DFT results

Ni6Al (R-3) by DFT-r2SCAN -> computed VBM–CBM gap 0.00 eV
strontium lead bromide (SrPb2Br6) (R-3m), in the unit cell of CaPb2Br6 by DFT-HSE06 -> computed VBM–CBM gap 3.49 eV
L10 PtMn, (100) in-plane biaxial strain of +2% by DFT-HSE06 -> computed VBM–CBM gap 0.00 eV [measured: unstrained PtMn (P4/mmm): band gap = 0 eV (metallic, no gap)]
CsRbNaYCl6 (F-43m) by optB88-vdW -> computed VBM–CBM gap 5.09 eV
VPt3Se4Te4 (P3m1), spin-paired calculation by v2-sregTM -> computed VBM–CBM gap 0.00 eV
C12H4F4Cl2Se2 (P-1) by HSE06+D3 -> computed VBM–CBM gap 2.66 eV
ilmenite-type CdSnO3, ε_[1-100] = -2.4%, uniaxial by DFT-HSE06 -> computed VBM–CBM gap 2.86 eV [measured: unstrained CdSnO3 (ilmenite, R-3): band gap = 3.07 eV]
CrAs2 (Pnn2), at 10 GPa by mBJ -> computed VBM–CBM gap 0.56 eV